DFT results

According to diffusion Monte Carlo on cohesion (with LDA's fixed nodes), NaI3O8 in P-4 has a cohesive energy by diffusion Monte Carlo of 2.66 eV per atom.
According to DFT (r2SCAN), the Cs₂SiP₂(010) surface in No. 72 has a surface energy of 0.1 J/m2.
According to DFT (r2SCAN), Mn₆Co₅Ga in No. 65 has a bulk modulus of 151 GPa.
According to DFT (r2SCAN), Mn₂Pd₃ in No. 139 has a formation energy of -0.5 eV/atom.
At the DFT (r2SCAN) level, Mg₄TiN₄ in No. 2 shows a bulk modulus of 132 GPa.
According to DFT (r2SCAN), YCu₄Al in No. 65 has a density of 6.80 g/cm³, an energy above competing phases of -9 meV/atom, a cohesive energy of 4.21 eV/atom and a states at Fermi level of 0.46 per eV per atom.
At the DFT (r2SCAN) level, the (010) surface of Li2Sn(OH)6 in P21/c shows a surface energy of 0.4 J/m2.
At the DFT (r2SCAN) level, Ti₃Rh₂In₃ in No. 189 shows a bulk modulus of 136 GPa.
According to AFQMC on cohesion (against r2SCAN), CaMgO₂ in No. 59 has a correction by AFQMC to the cohesive energy of -0.11 eV per atom.
At the DFT (r2SCAN) level, Pt₂CuIn in No. 123 shows a net magnetic moment of 0.0 μB/atom.
At the r2SCAN+U level, the Li₄Ni₃O₃F₄(001) surface in No. 139 shows a surface energy of 0.5 J/m2.
At the diffusion Monte Carlo on cohesion (with LDA's fixed nodes, against r2SCAN+rVV10) level, MgAl₂SiN₄ in No. 31 shows a correction by diffusion Monte Carlo to the cohesive energy of -0.11 eV per atom.
According to DFT (r2SCAN), Fe₆GaSi in No. 123 has a volume of 12 Å³/atom.
According to r2SCAN+U, CaCrF₅ in No. 15 has a largest atomic moment of 2.37 μB, a magnetisation of 0.00 T and a lead of parallel spins over the best other order of -2 meV per magnetic atom.
At the DFT (r2SCAN) level, the Ni₃Ir₂(011̄8) surface in No. 166 shows a surface energy of 2.4 J/m2.
When K3Sb (P63/mmc) is measured, the volume is 42.02 Å³/atom (diffraction). At the the RPA on the volume (on r2SCAN's orbitals) level, hexagonal K₃Sb shows a volume by the RPA of 42.03 Å³ per atom.